Computed values

Al2InN3 in C2/m, on the lattice of Sc2InN3 by LAK → calculated band gap 1.82 eV
Al3P2As in I-4m2, #119 by PBEsol → calculated band gap 1.35 eV
GaAlSb2 in P-4m2 by WC → calculated band gap 0.26 eV
ordered CaSe0.25Te0.75 in P-4m2, #115 by PBE+D3 → calculated band gap 2.35 eV
SnGeSeTe in R3m, #160, [0001], [1-100] shear strain component = +3.38% by HSE06@PBE → calculated band gap 0.55 eV
Sc4InN5 in Immm, +1.6% biaxial strain in the (010) plane by r2SCAN → calculated band gap 0.93 eV
AgLaO2 in R-3m by LAK → calculated band gap 3.42 eV
SiGeSeS3 in P1, #1 by PBEsol → calculated band gap 1.87 eV
CaAl2HfO6 in R32, #155, at p = 12 GPa by GLLB-SC → calculated band gap 6.81 eV
half-Heusler ScNiSb in F-43m by GW (G0W0@PBE) → calculated band gap 0.76 eV [experiment: band gap 0.38 eV (Arrhenius fit of resistivity)]
Ir3NiSi8 in Pmmm, #47 by PBEsol → calculated band gap 0.00 eV
K3BrI2 in P4/mmm, #123 by LDA → calculated band gap 3.18 eV
NaLiO in F-43m, #216 by PBEsol → calculated band gap 2.96 eV
spinel silicon nitride, at p = 6 GPa by PBE0@PBE → calculated band gap 5.52 eV [experiment: Si3N4 (cubic spinel, Fd-3m) at ambient pressure: band gap 4.8 eV (powder, soft X-ray absorption and emission spectroscopy)]
strontium stannate in Pm-3m, #221, in the BaSnO3 lattice by HSE06@PBE → calculated band gap 2.00 eV [experiment: unstrained SrSnO3 (Pnma): band gap 3.9 eV (powder, 295 K, UV-Vis-NIR reflectance)]
bridgmanite (MgSiO3) in Pnma by PBE → calculated band gap 5.84 eV [experiment: MgSiO3 (enstatite, Pbca): band gap 8.8 eV (300 K, normal-incidence specular reflectance)]
Rb2CdSe2O6 in R-3m, #166 by PBE+D3(BJ) → calculated band gap 4.19 eV [experiment: band gap 4.75 eV (powder, UV-vis diffuse reflectance)]
α-germanium nitride, (0001)-plane biaxial strain: +2% by HSE06@PBE → calculated band gap 3.19 eV
Mg2PI in P3m1, #156 by HSE06 → calculated band gap 2.73 eV
tetragonal lead titanate in P4mm, #99, ε_[100] = -3%, uniaxial by GW (G0W0@PBEsol) → calculated band gap 3.86 eV
ordered GeS0.5Te0.5 in Cm, #8, (100)-plane biaxial strain: -1% by PBE → calculated band gap 0.48 eV
Ga2S2Te in I4_1md, #109 by PBEsol → calculated band gap 1.98 eV
CuNiSe2 in P3m1 by PBEsol → calculated band gap 0.00 eV
aluminum chloride in C2/m, #12, (001)-plane biaxial strain: -1.2% by HSE06@PBE → calculated band gap 6.60 eV
Ga6AlP3As4 in R3m by AM05 → calculated band gap 1.05 eV
GdNi in Cmcm, #63, uniaxial ε_[001] = -3.6%, ε⊥ = 0 by PBE → calculated band gap 0.00 eV
In2BSbAs2 in Imm2 by GLLB-SC → calculated band gap 0.31 eV
cubic rubidium hexabromostannate, at p = 4 GPa by LAK → calculated band gap 1.64 eV
TiGeSi in Fdd2, #43, (001)-plane biaxial strain: +0.8% by PBE → calculated band gap 0.00 eV
defect chalcopyrite zinc indium telluride by AM05 → calculated band gap 0.94 eV [experiment: band gap 1.4 eV (indirect, photoconductivity)]
RbFe2O6 in Fd-3m, #227 by PBEsol → calculated band gap 0.00 eV
Ga2NBr in P3m1, #156, in the Ga2NI lattice by rVV10 (remark: doubtful: the gap is so narrow that the bands may be crossed or inverted) → calculated band gap 0.13 eV